DFT results

## Tl2VCl4 (#139)
r2SCAN+U+rVV10 shifted to the HSE06 gap results
long-wavelength index of refraction: 1.99
high-frequency dielectric constant: 3.96
real part of the complex refractive index at 589 nm: 2.05
static electronic birefringence: 0.026
birefringence at 589 nm: 0.029
Abbe's number: 24

## Na2InSn2Cl7 (Imm2)
r2SCAN+rVV10 shifted to the HSE06 gap results
long-wavelength index of refraction: 2.01
high-frequency dielectric constant: 4.03
real part of the complex refractive index at 589 nm: 2.15
static electronic birefringence: 0.156
birefringence at 589 nm: 0.282
E_onset (direct absorption, α = 1/μm): 2.68 eV

## (C4H6O6)(C4H4N2) (#1)
r2SCAN+rVV10 shifted to the HSE06 gap results
long-wavelength index of refraction: 1.65
high-frequency dielectric constant: 2.73
real part of the complex refractive index at 589 nm: 1.68
static electronic birefringence: 0.281
birefringence at 589 nm: 0.302
Abbe's number: 38

## Li3MnCl6 (P21/c)
r2SCAN+U shifted to the HSE06 gap results
long-wavelength index of refraction: 1.88
high-frequency dielectric constant: 3.53
real part of the complex refractive index at 589 nm: 2.03
static electronic birefringence: 0.244
birefringence at 589 nm: 0.392
E_onset (direct absorption, α = 1/μm): 2.60 eV

## YGaSe2 (#166)
r2SCAN+rVV10 shifted to the HSE06 gap results
long-wavelength index of refraction: 2.93
high-frequency dielectric constant: 8.57
real part of the complex refractive index at 589 nm: 3.31
static electronic birefringence: 0.113
birefringence at 589 nm: 0.194
E_onset (direct absorption, α = 1/μm): 2.31 eV

## Ru2TiGe (#225)
r2SCAN shifted to the HSE06 gap results
long-wavelength index of refraction: 4.90
high-frequency dielectric constant: 24.0
real part of the complex refractive index at 589 nm: 6.09
E_onset (direct absorption, α = 1/μm): 0.92 eV
theoretical blueshift of the absorption onset from the bandgap: 0.22 eV
E_onset (direct absorption, α = 10/μm): 1.86 eV

## Ca4(CN2)N2 (#62)
r2SCAN shifted to the HSE06 gap results
long-wavelength index of refraction: 2.13
high-frequency dielectric constant: 4.56
real part of the complex refractive index at 589 nm: 2.25
static electronic birefringence: 0.154
birefringence at 589 nm: 0.158
Abbe's number: 12

## EuHgSnS4 (#40)
r2SCAN+rVV10 shifted to the HSE06 gap results
long-wavelength index of refraction: 2.65
high-frequency dielectric constant: 7.01
real part of the complex refractive index at 589 nm: 2.53
static electronic birefringence: 0.347
birefringence at 589 nm: 0.535
E_onset (direct absorption, α = 1/μm): 1.65 eV

## C6H18Cl2N18O4Zn (P3)
r2SCAN+rVV10 shifted to the HSE06 gap results
long-wavelength index of refraction: 1.70
high-frequency dielectric constant: 2.88
real part of the complex refractive index at 589 nm: 1.72
static electronic birefringence: 0.064
birefringence at 589 nm: 0.070
Abbe's number: 46

## orthorhombic Ga2Se3 (#44)
r2SCAN+rVV10 shifted to the HSE06 gap results
long-wavelength index of refraction: 2.63
high-frequency dielectric constant: 6.91
real part of the complex refractive index at 589 nm: 2.86
static electronic birefringence: 0.080
birefringence at 589 nm: 0.078
E_onset (direct absorption, α = 1/μm): 2.06 eV
experimental value: Ga2Se3 (F-43m): refractive index 2.7 (Wemple-DiDomenico fit to the index from reflectance below the gap); Ga2Se3 (phase not stated): electronic permittivity 8.9

## KAu2AsS4 (#23)
r2SCAN+rVV10 shifted to the HSE06 gap results
long-wavelength index of refraction: 2.48
high-frequency dielectric constant: 6.17
real part of the complex refractive index at 589 nm: 2.75
static electronic birefringence: 0.232
birefringence at 589 nm: 0.246
E_onset (direct absorption, α = 1/μm): 2.36 eV

## BaTe (P63/mmc)
r2SCAN+rVV10 shifted to the HSE06 gap results
long-wavelength index of refraction: 2.35
high-frequency dielectric constant: 5.54
real part of the complex refractive index at 589 nm: 2.60
static electronic birefringence: 0.154
birefringence at 589 nm: 0.353
E_onset (direct absorption, α = 1/μm): 2.35 eV
experimental value: BaTe (cubic, Fm-3m): refractive index 2.44 (at 589 nm, 298 K); BaTe (rock-salt, Fm-3m): electronic permittivity 5.3